Computed values

[r²SCAN] rock salt scandium monosulfide: volume per atom = 17.7 Å³/atom [experimental value: volume 17.23 Å³/atom (diffraction)]